First-principles data

SrLaMnSbO6 [Pc] | HSE06 | highest Γ-point phonon frequency without LO–TO splitting (HSE06) 684 cm⁻¹ | maximum IR mode intensity calculated with HSE06 856 km/mol per formula unit | summed intensity of all IR-active modes per unit volume with the HSE06 hybrid functional 56.63 km/mol per Å³ | HSE06-calculated ratio of the strongest infrared line's strength to the summed strength of all lines 11 %
α-GeTe [R3m] | HSE06 with spin-orbit coupling where it matters, averaged at 300 K | average effective mass of holes with the HSE06 hybrid functional 0.20 mₑ; vs experimental value: hole mass 0.3 m_e (2e+20 carriers per cm³, density-of-states)
CdAsP [Pna21] | HSE06 | calculated band-gap energy 1.85 eV
CoBe8 intermetallic [I4/mmm] | r²SCAN (remark: the magnetic order is undecided) | max. atomic moment 0.55 μB | magnetization 0.08 T | Fermi-level spin polarization magnitude 19 % | energy by which FM order is favored over the best competing order 2 meV per magnetic atom
RbVO3 [Pbcm] | r²SCAN+rVV10 | E_f -2.57 eV/atom
ordered Hf0.125Zr0.875(011) [Immm] | r²SCAN | surface energy σ 1.98 J/m²
NbW3Mo2 intermetallic [Imma], (132) face | r²SCAN | surface energy σ 3.21 J/m²
Ti3GeC(010) [Cmcm] | r²SCAN | surface energy σ 2.06 J/m²
palladium gold boride (Pd4AuB) [C2/c] | r²SCAN with the coupling to phonons | γ (r2SCAN) 4.97 mJ/(mol K²)
KCuTiSe3 [Cmcm] | r²SCAN | B0 38 GPa
Nb2Rh5 intermetallic [Cmmm], (171) face | r²SCAN | surface energy σ 2.45 J/m²
lanthanum mercury oxide (La2HgO2) [I4/mmm] | r²SCAN | rigidity modulus 23 GPa | Young's modulus 61 GPa
antiperovskite Sr3GeO(001) [Pnma] | r²SCAN (remark: perhaps lowered by a distortion) | surface energy σ 0.64 J/m²
PdSn2 intermetallic [I41/acd] | r²SCAN+rVV10 | volumetric mass density 8.84 g cm⁻³ | decomposition energy (negative if stable) -12 meV atom⁻¹ | E_coh per atom 4.16 eV/atom | total DOS at the Fermi energy 0.34 per eV per atom
ScAsS [P4/nmm] | r²SCAN | net magnetic moment μ 0.00 μ_B/atom
SbO(PO4) [C2/c] | r²SCAN | BTE-calculated LTC along the a axis at 300 K using r2SCAN 5.82 W/(m·K) | lattice thermal conductivity along the b axis at 300 K (BTE, r2SCAN) 4.77 W/(m·K) | c-axis phonon thermal conductivity κph at T = 300 K (Boltzmann transport equation, r²SCAN meta-GGA) 8.41 W/(m·K) | mean free path above which phonons carry half of the heat at 300 K (Boltzmann transport, r²SCAN) 28.7 nm | Tr(κL)/3 of the isotopically pure material at 300 K (BTE, r2SCAN functional) 6.54 W/(m·K) | τ_4ph⁻¹/τ_tot⁻¹ for heat-carrying modes (r2SCAN-BTE, T = 300 K) 27.4 %
zirconium molybdenum carbide (Zr2Mo2C3) [C2/m] | r²SCAN | net magnetic moment μ 0.00 μ_B/atom
nickel gallium sulfide (Ni2GaS3) [Cc] | PBEsol | V/N 16.6 Å³/atom
Ag4GeTe4 [P21/c] | HSE06 | calculated band-gap energy 0.82 eV
double perovskite Ca3WO6, gap: G0W0, wavelength: 365, pitch: 164, height: 292 | Meep, on r²SCAN with the gap of G0W0@r²SCAN | flat-lens zone efficiency η under 365 nm illumination 60.9 %
La6FeTl2 intermetallic [C2/m], (110) face, ISPIN = 1 | r²SCAN+rVV10 | surface energy σ 0.75 J/m²
ordered MgSe0.5S0.5 [P-4m2] | a fit to the RPA's screening (on r²SCAN's bands) | inverse screening length 1.16 Å⁻¹
bismuth nickel oxide (BiNiO3) [P21/c] | r²SCAN (remark: the magnetic order is undecided) | max. atomic moment 1.39 μB | magnetization 0.21 T | Fermi-level spin polarization magnitude 22 % | energy by which FM order is favored over the best competing order 2 meV per magnetic atom; vs experimental value: BiNiO3 (P-1): ordered moment 1.76 μB (for Ni, 5 K, neutron powder diffraction)
Ge5As2Te8 [P-3m1] | r²SCAN+D4 | net magnetic moment μ 0.00 μ_B/atom